Measurements on Y (P63/mmc) find a density of 4.5 g/cm³ (hcp, 293 K) and a = 3.65, c = 5.73 Å (293 K). According to PBEsol, hexagonal close-packed Y has a density of 4.715 g/cm³, a mean distance to the nearest neighbour of 3.483 Å, a lattice constant a of 3.595 Å, a lattice constant c of 5.593 Å and a mean distance from the Y site to its 12 nearest neighbours of 3.539 Å.
At the PBEsol level, Rb4SnS4 (space group P-43m) shows a density of 3.289 g/cm³, a mean distance to the nearest neighbour of 2.816 Å, a lattice constant a of 6.674 Å and a mean distance from the Rb site to its 7 nearest neighbours of 3.404 Å.
At the PBEsol level, Ba₂ZrTiO₆ (space group P4mm) (initial space group Cm) shows a density of 6.130 g/cm³, a mean distance to the nearest neighbour of 2.139 Å, a lattice constant a of 5.747 Å, a lattice constant c of 4.180 Å and a shortest distance from Ti to another atom of 1.809 Å.
Experimentally, ZnMnO3 (R-3) has a = 4.965, c = 13.8 Å (ilmenite, 298 K). At the PBEsol level, ZnMnO3 (space group R-3) shows a density of 5.782 g/cm³, a mean distance to the nearest neighbour of 1.902 Å, a lattice constant a of 4.939 Å, a lattice constant c of 13.73 Å and a mean distance from the Zn site to its 6 nearest neighbours of 2.119 Å.
Measurements on CuZn (Pm-3m) find a density of 8.32 g/cm³ (zhanghengite, calculated from X-ray cell) and a = 2.94 Å (β', B2, phase below 450 °C). According to PBEsol, beta-brass (CuZn) (space group Pm-3m) has a density of 8.649 g/cm³, a mean distance to the nearest neighbour of 2.524 Å, a lattice constant a of 2.914 Å and a mean distance from the Cu site to its 8 nearest neighbours of 2.524 Å.
At the PBE+D3(BJ) level, AlB₄P₅ (space group Fmm2) shows a density of 2.184 g/cm³, a mean distance to the nearest neighbour of 1.956 Å, a lattice constant a of 3.390 Å, a lattice constant b of 34.43 Å, a lattice constant c of 5.865 Å and a mean distance from the P site to its 3 nearest neighbours of 1.957 Å.
At the r2SCAN level, RbWAs₂F (space group P4/mmm) shows a density of 6.736 g/cm³, a mean distance to the nearest neighbour of 2.542 Å, a lattice constant a of 4.913 Å and a mean distance from the As site to its 2 nearest neighbours of 2.457 Å.
According to PBEsol, Hf₂W (space group Fmmm) has a density of 15.71 g/cm³, a mean distance to the nearest neighbour of 2.760 Å, a lattice constant a of 3.316 Å, a lattice constant b of 4.854 Å, a lattice constant c of 14.21 Å and a mean distance from the Hf site to its 14 nearest neighbours of 3.145 Å.
At the PBEsol level, L12 Pt₃Ag (+1.5% equibiaxial strain in (110)) shows a density of 18.52 g/cm³, a mean distance to the nearest neighbour of 2.748 Å, a shortest distance from Ag to its first shell of neighbours of 2.748 Å, a longest distance from Ag to its first shell of neighbours of 2.827 Å and a strain normal to the (110) plane of -1.357 %.
According to PBE, Rb₂Mg₂SbBi (space group P4mm) has a density of 4.244 g/cm³, a mean distance to the nearest neighbour of 3.244 Å, a lattice constant a of 4.964 Å, a lattice constant c of 8.737 Å and a mean distance from the Rb site to its 9 nearest neighbours of 3.866 Å.
At the PBEsol level, Sr₂SeSO₂ (space group R3m) shows a density of 4.144 g/cm³, a mean distance to the nearest neighbour of 2.018 Å, a lattice constant a of 4.248 Å, a lattice constant c of 24.48 Å and a mean distance from the Sr site to its 3 nearest neighbours of 2.474 Å.
As measured, SiC (R3m) has a = 3.08, c = 52.89 Å (21R). As measured, SiC (α (hexagonal), P63mc) has a density of 3.21 g/cm³. At the PBE level, 21R-SiC (space group R3m) shows a density of 3.172 g/cm³, a mean distance to the nearest neighbour of 1.895 Å, a lattice constant a of 3.095 Å, a lattice constant c of 53.14 Å and a shortest distance from Si to another atom of 1.894 Å.
According to PBE, EuTlSSe (space group R3m) has a density of 6.681 g/cm³, a mean distance to the nearest neighbour of 2.973 Å, a lattice constant a of 4.250 Å, a lattice constant c of 22.28 Å and a mean distance from the Eu site to its 6 nearest neighbours of 2.904 Å.
According to r2SCAN+D3(BJ), WNb₂ReS₈ (space group Pmm2) has a density of 6.113 g/cm³, a mean distance to the nearest neighbour of 2.408 Å, a lattice constant a of 3.225 Å, a lattice constant b of 12.23 Å, a lattice constant c of 5.596 Å and a mean distance from the Nb site to its 6 nearest neighbours of 2.449 Å.
According to PBEsol, Pb₂AsVO₆ (space group Amm2) has a density of 6.873 g/cm³, a mean distance to the nearest neighbour of 1.871 Å, a lattice constant a of 7.481 Å, a lattice constant b of 5.953 Å, a lattice constant c of 6.905 Å and a mean distance from the As site to its 6 nearest neighbours of 2.270 Å.
According to PBE+D3(BJ), TiReS3Se (space group P3m1) has a density of 6.140 g/cm³, a mean distance to the nearest neighbour of 2.422 Å, a lattice constant a of 3.296 Å, a lattice constant c of 11.77 Å and a mean distance from the Ti site to its 6 nearest neighbours of 2.473 Å.
According to PBE, MnCoPdFe (space group P4mm) has a density of 8.749 g/cm³, a mean distance to the nearest neighbour of 2.513 Å, a lattice constant a of 2.906 Å, a lattice constant c of 6.207 Å and a mean distance from the Fe site to its 12 nearest neighbours of 2.632 Å.
Measurements on PdSi (MnP type, Pnma) find a density of 7.62 g/cm³ (X-ray density). According to PBEsol, PdSi (space group P2₁3) has a density of 7.933 g/cm³, a mean distance to the nearest neighbour of 2.560 Å, a lattice constant a of 4.829 Å and a mean distance from the Pd site to its 7 nearest neighbours of 2.583 Å.
According to PBE, In₃Cu₅O₄ (space group C2/m) (at 15 gigapascals) has a density of 7.774 g/cm³, a mean distance to the nearest neighbour of 2.028 Å, a shortest distance from Cu to its first shell of neighbours of 1.848 Å, a longest distance from Cu to its first shell of neighbours of 1.905 Å and a change in volume of -27.06 %.
Measurements on HAlO2 (Pmn21) find a density of 3.533 g/cm³ (δ) and a = 2.83 Å (single crystal, 295 K, single-crystal X-ray diffraction, on the paper's own axes). According to r2SCAN, HAlO₂ (space group Pmn2₁) has a density of 3.551 g/cm³, a mean distance to the nearest neighbour of 1.356 Å, a lattice constant a of 2.830 Å, a lattice constant b of 4.213 Å, a lattice constant c of 4.705 Å and a mean distance from the Al site to its 6 nearest neighbours of 1.921 Å.
At the PBE+D3(BJ) level, SnMo₃Se₈ (space group Imm2) shows a density of 6.775 g/cm³, a mean distance to the nearest neighbour of 2.554 Å, a lattice constant a of 3.344 Å, a lattice constant b of 25.03 Å, a lattice constant c of 6.081 Å and a mean distance from the Sn site to its 6 nearest neighbours of 2.706 Å.
At the PBEsol level, AlWN2 (space group P-3m1) shows a density of 10.82 g/cm³, a mean distance to the nearest neighbour of 2.057 Å, a lattice constant a of 2.818 Å, a lattice constant c of 5.328 Å and a mean distance from the Al site to its 6 nearest neighbours of 2.007 Å.
At the PBE level, Sr₃SnSe (space group P3m1) shows a density of 3.756 g/cm³, a mean distance to the nearest neighbour of 3.222 Å, a lattice constant a of 5.201 Å, a lattice constant c of 8.693 Å and a mean distance from the Sn site to its 6 nearest neighbours of 3.297 Å.
At the PBEsol level, Ni4SiV3 (space group Pm) shows a density of 7.554 g/cm³, a mean distance to the nearest neighbour of 2.394 Å, a lattice constant a of 4.428 Å, a lattice constant b of 4.082 Å, a lattice constant c of 5.056 Å and a β of the conventional cell of 90.81 °.
In the lab, NaMgBi (P4/nmm) shows a = 4.712 Å (single crystal, 298 K, single-crystal X-ray diffraction). At the r2SCAN level, NaMgBi (space group P4/nmm) shows a density of 4.909 g/cm³, a mean distance to the nearest neighbour of 3.057 Å, a lattice constant a of 4.716 Å, a lattice constant c of 7.795 Å and a mean distance from the Na site to its 9 nearest neighbours of 3.514 Å.
According to PBE, BaPbSn₂O₆ (space group Amm2) has a density of 7.831 g/cm³, a mean distance to the nearest neighbour of 2.183 Å, a lattice constant a of 8.297 Å, a lattice constant b of 5.867 Å, a lattice constant c of 5.906 Å and a mean distance from the Ba site to its 12 nearest neighbours of 2.945 Å.
According to PBEsol, GeTi3O8 (space group P2/m) has a density of 4.681 g/cm³, a mean distance to the nearest neighbour of 1.924 Å, a lattice constant a of 4.566 Å, a lattice constant b of 2.926 Å, a lattice constant c of 9.141 Å and a β of the conventional cell of 90.22 °.
At the PBE level, Ba₃HfZr₂O₉ (space group P4/mmm) shows a density of 6.770 g/cm³, a mean distance to the nearest neighbour of 2.278 Å, a lattice constant a of 4.216 Å, a lattice constant c of 12.65 Å and a mean distance from the Zr site to its 5 nearest neighbours of 2.110 Å.
At the PBEsol level, HfSi₄C₅ (space group I4̄m2) shows a density of 5.142 g/cm³, a mean distance to the nearest neighbour of 1.923 Å, a lattice constant a of 3.161 Å and a mean distance from the Hf site to its 4 nearest neighbours of 2.114 Å.
According to PBE, HfWO4 (space group C2/m) has a density of 9.154 g/cm³, a mean distance to the nearest neighbour of 2.024 Å, a lattice constant a of 10.32 Å, a lattice constant b of 4.047 Å, a lattice constant c of 7.990 Å and a β of the conventional cell of 112.0 °.
According to r2SCAN, CsTaTe₃ (space group P6₃/mmc) has a density of 6.178 g/cm³, a mean distance to the nearest neighbour of 3.041 Å, a lattice constant a of 8.244 Å, a lattice constant c of 6.363 Å and a mean distance from the Te site to its 2 nearest neighbours of 2.796 Å.
According to PBE, CSi₂O₆ (space group C2) has a density of 2.833 g/cm³, a mean distance to the nearest neighbour of 1.495 Å, a lattice constant a of 7.672 Å, a lattice constant b of 4.881 Å, a lattice constant c of 5.142 Å and a β of the conventional cell of 91.04 °.